We ran r²SCAN on monoclinic Dy5Si2BO13 [Pm] and found that its V/N is 11.7 Å^3/atom.

When α-Cs2MoO4 [Pnma] is calculated with r²SCAN, the V/N is 23.2 Å^3/atom. In the lab, it shows a volume of 23.15 Å³/atom (diffraction).

When cubic calcium tantalum oxide Ca6TaO8 [Fm-3m] is calculated with r²SCAN, the V/N is 14.2 Å^3/atom.

When monoclinic LuScSiO5 [C2/c] is calculated with r²SCAN, the V/N is 12.5 Å^3/atom.